Task: estimate the DFT (PBE) result for YScInN3 [P3m1] (+3% equibiaxial strain in (0001), other strain components zero).
Answer: lowest optical phonon at the zone centre (negative if imaginary) 83.34 cm⁻¹ and mean electronic relative permittivity 9.706

Q: What does rev-vdW-DF2 give for Sn2OF2 [C2/m]?
A: The theoretical smallest direct gap is 2.563 eV.

Task: estimate the PBE+D3(BJ) result for BiVS4 [P-6m2] (uniaxial [1-100] strain of -2.4%).
Answer: mean transverse strain 1.100 %

Task: estimate the DFT (PBEsol) result for ordered Ba0.5Sr0.5ZrO3 [Amm2] ([010]–[001] shear strain: +1.5%).
Answer: mean electron mass 0.57 electron masses

Q: What does DFT (PBE) give for Zr2Co3Ge [P63/mmc]?
A: The volume is 14.3 Å³ per atom.

Task: estimate the DFT (PBE) result for ordered Cd0.8Hg0.2S0.4Te0.6 [Cm] (-2% equibiaxial strain in (100)).
Answer: longest distance from Hg to its first shell of neighbours 2.855 Å and strain normal to the (100) plane 2.064 %

Q: What does PET-MAD-S 1.6 (machine-learned potential) give for AlN [Fm-3m] (remark: without LO-TO splitting)?
A: The top optical phonon is 446 cm⁻¹.
When AlN (F-43m) is measured, the highest zone-centre phonon is 646 cm⁻¹ (film, infrared spectroscopic ellipsometry).

Q: What does DFT (PBE) give for GaAlNAs [P3m1]?
A: The density is 4.503 g/cm³, the mean distance to the nearest neighbour is 2.078 Å, the lattice constant a is 3.619 Å, the lattice constant c is 6.034 Å and the mean distance from the As site to its 4 nearest neighbours is 2.398 Å.

Task: estimate the DFT (PBEsol) result for CaTaO3 [Pm-3m] (at the lattice parameters of SrTaO3).
Answer: bulk modulus 180 GPa

Task: estimate the PET-OMAD-S+D3(BJ) (machine-learned potential) result for Ga2SeS [R3m] (remark: without LO-TO splitting).
Answer: top optical phonon 340 cm⁻¹
Experiment gives GaSe0.5S0.5 (alloy, layered hexagonal, P63/mmc) a highest zone-centre phonon of 340 cm⁻¹ (Raman spectroscopy).

Task: estimate the PET-OMAD-S (machine-learned potential) result for carbon [Ia-3] (remark: without LO-TO splitting).
Answer: top optical phonon 1323 cm⁻¹
When C (diamond, Fd-3m) is measured, the highest zone-centre phonon is 1333 cm⁻¹ (single crystal, confocal micro-Raman).

Q: What does DFT (PBE) give for SnGe5N8 [F-43m]?
A: The volume is 10.8 Å³ per atom.

Task: estimate the r2SCAN meta-GGA result for CsCl-type LaZn.
Answer: density of states within about 0.2 eV of the Fermi level 1.004 states/eV per atom and mean Fermi velocity 4.111 10⁵ m/s

Task: estimate the HSEsol result for a 2D form of ordered W0.5Mo0.5Se2.
Answer: theoretical band gap 1.98 eV

Q: What does DFT (PBE) give for zinc silicate [I-42d] (-0.75% equibiaxial strain in (001))?
A: The energy relative to the unstrained cell is 0.642 meV/atom and the mean in-plane stress, positive in tension is -1.012 GPa.

Q: What does DFT (PBE) give for Sc2MnSiN4 [P-6m2]?
A: The density of states within about 0.2 eV of the Fermi level is 0.210 states/eV per atom, the spin polarisation near the Fermi level is -40.99 % and the largest spin moment on one atom is 3.397 μB.

Task: estimate the PBEsol+D3 result for LiNO2 [Imm2] (remark: without LO-TO splitting).
Answer: top optical phonon 1335 cm⁻¹

Task: estimate the rSCAN result for TaSbO5 [Pmc21].
Answer: theoretical smallest direct gap 2.796 eV

Task: estimate the r2SCAN meta-GGA result for CoPt [P63/mmc].
Answer: theoretical band gap 0.00 eV
Measurements on CoPt (P4/mmm) find a band gap of 0 eV (metallic, no gap).

Q: What does DFT (PBE) give for GeSi3O8 [C2/m] (-1% biaxial strain in the (010) plane)?
A: The mean electron mass is 0.43 electron masses.

Task: estimate the HSE06@PBE result for ordered Ga0.5Al0.5N [R3m].
Answer: theoretical band gap 3.80 eV

Q: What does DFT-LDA give for a 2D form of VSn2PtS8 (biaxially strained in plane by +0.8%)?
A: The density of states within about 0.2 eV of the Fermi level is 0.299 states/eV per atom, the spin polarisation near the Fermi level is 89.12 %, the largest spin moment on one atom is 0.838 μB, the energy relative to the unstrained cell is 1.150 meV/atom and the mean in-plane stress, positive in tension is 0.723 N/m.

Q: What does DFT (PBE) give for CdIBr [P4/nmm]?
A: The energy of formation is -0.47 eV per atom.

Q: What does r2SCAN meta-GGA give for Si3C [P-4m2]?
A: The elastic constant C33 is 262.4 GPa, the elastic constant C44 is 127.6 GPa, the Poisson's ratio (Hill average) is 0.208, the Vickers hardness (empirical estimate) is 14.53 GPa, the longitudinal speed of sound in a polycrystal is 9.793 km/s and the transverse speed of sound in a polycrystal is 5.947 km/s.